Computed values

When ordered Al$_{0.5}$In$_{0.5}$N [P4/mmm, tetragonal] (pressurized to 3 GPa) is calculated with MS2, the volume is 10.6 Å³/atom. We ran PBE on V2O5 [Cmmm] (on the lattice of Ta2O5) and found that its density of states within about 0.2 eV of the Fermi level is 0.357 states/eV per atom. When cubic perovskite PbSnO3 [Pm-3m] (at 2 GPa) is calculated with PET-OMat-S (machine-learned potential), the volume is 13.9 Å³/atom. When PbSnO3 (Fd-3m) at ambient pressure is measured, the volume is 15.39 Å³/atom (diffraction). When LiGeSi [R3m] is calculated with PET-OMAD-S (machine-learned potential), the bulk modulus is 34 GPa. When titanium monosilicide (TiSi) [Cmmm, orthorhombic] (uniaxial strain ε = -0.8% along [001]) is calculated with LDA, the volume is 13.8 Å³/atom. When Ge3 Ni3 Pt1 Si1 [Pm, monoclinic] ((001)-plane biaxial strain: -1.2%) is calculated with PBEsol, the longest distance from Pt to its first shell of neighbours is 2.810 Å and the strain normal to the (001) plane is 1.447 %. When Mg2LaCo9 [R-3m] is calculated with LAK (remark: doubtful), the spin polarisation near the Fermi level is -61.23 % and the largest spin moment on one atom is 1.827 μB. When Ti2MoCN2 [P3m1] is calculated with PET-OMAD-S (machine-learned potential) (remark: without LO-TO splitting), the top optical phonon is 675 cm-1.